{"compound": "SrCuScS3", "space_group": "Cmcm", "method": "HSEsol", "atomic volume [Å³ per atom]": 19.4}
{"compound": "terbium nickel antimonide Tb2NiSb4", "space_group": "P-4m2, No. 115", "system": "compare: elements", "method": "PBEsol", "remark": "4f levels left out", "PBEsol equilibrium volume [Å³ per atom]": 24.06, "E_f (PBEsol) [eV atom⁻¹]": -0.799}
{"compound": "silver niobium oxide AgNbO3", "space_group": "Im-3, No. 204", "method": "r2SCAN", "atomic volume [Å³ per atom]": 12.1, "observed": "AgNbO3 (Pbcm): volume 12.15 Å³/atom (292 K, diffraction)"}
{"compound": "Bi3O3(OH)S", "space_group": "P21/m, No. 11", "method": "r2SCAN+rVV10", "net magnetic moment μ [μ_B/atom]": 0.00}